DFT results

GGA-PBE run on tetragonal perovskite O3SrZr, -3% [110] uniaxial strain finished: volume = 13.9 Å³ per atom; vs experiment: unstrained O3SrZr (Pnma): volume 13.79 Å³/atom (diffraction)
GGA-PBE run on Fe2IrPd [P4/mmm, No. 123], +0.8% isotropic strain within the (001) plane (remark: doubtful: the average over energy may be far from the value at the Fermi level itself, and can even change the other way) finished: density of states within about 0.4 eV of the Fermi level = 0.810 states/eV per atom
WC run on cubic perovskite BaO3Ti, input space group Pmmm, No. 47 (remark: doubtful: it includes the strain energy of another functional's geometry) finished: energy relative to the Pm-3m structure = 0.04 meV/atom
HSE06@PBE run on GeNa2S4Sr [I-42m, No. 121], -3% [001] uniaxial strain finished: calculated band gap = 3.70 eV; vs experiment: unstrained GeNa2S4Sr (R3c): band gap 3.8 eV (powder, optical absorption edge)
SevenNet-0 (machine-learned potential) run on AlLaSi [I4_1md, No. 109], -1.2% isotropic strain within the (001) plane finished: volume = 22.6 Å³ per atom
GGA-PBEsol run on CNNbTa [P3m1, No. 156], (0001) biaxial strain, ε_∥ = +2.4%, ε_⊥ = 0 finished: density of states within about 0.2 eV of the Fermi level = 0.448 states/eV per atom, mean Fermi velocity = 4.459 10⁵ m/s, energy relative to the unstrained cell = 29.07 meV/atom, mean in-plane stress, positive in tension = 17.38 GPa
PET-OMAD-S (machine-learned potential) run on Li6O6Te [R-3, No. 148], +3.6% isotropic strain within the (0001) plane finished: volume = 10.5 Å³ per atom; vs experiment: unstrained Li6O6Te (R-3): volume 9.69 Å³/atom (diffraction)
r²SCAN run on ordered Ta0.4Nb0.6N [C2/m, No. 12] finished: volume = 10.8 Å³ per atom
GGA-PBE run on Al2GaIn3Se6, 2D slab, +1.5% uniaxial strain along the shortest lattice vector (remark: doubtful) finished: ionization energy = 6.11 eV
GGA-PBE run on ordered SrZr0.5Hf0.5O3 [P4/mmm, No. 123] (remark: doubtful) finished: hole mass (harmonic mean over directions) = 1.283 m_e
revPBE run on O4SbTa [Cmmm, No. 65] (remark: doubtful) finished: hole mass (harmonic mean over directions) = 1.320 m_e
r²SCAN run on Cr2MnO4 [I4_1md, No. 109], +3% isotropic strain within the (100) plane finished: largest spin moment on one atom = 4.399 μB
LDA (VWN) run on FePt3 [P4/mmm, No. 123], +1.2% isotropic strain within the (001) plane finished: density of states within about 0.4 eV of the Fermi level = 1.016 states/eV per atom, largest spin moment on one atom = 3.264 μB; vs experiment: unstrained FePt3 (Pm-3m): ordered moment 3.3 μB (for Fe)
PET-OMat-S (machine-learned potential) run on Fe3Ni3Se4 [Cm, No. 8] finished: lowest optical phonon at the zone centre (negative if imaginary) = 66.18 cm⁻¹
GGA-PBE run on ordered Hf0.25Zr0.5Ti0.25N [P4mm, No. 99] finished: volume = 11.5 Å³ per atom
r2SCAN+rVV10 run on N3Nb2Ta [C2/m, No. 12] (remark: doubtful: it includes the strain energy of another functional's geometry) finished: formation energy = -1.41 eV per atom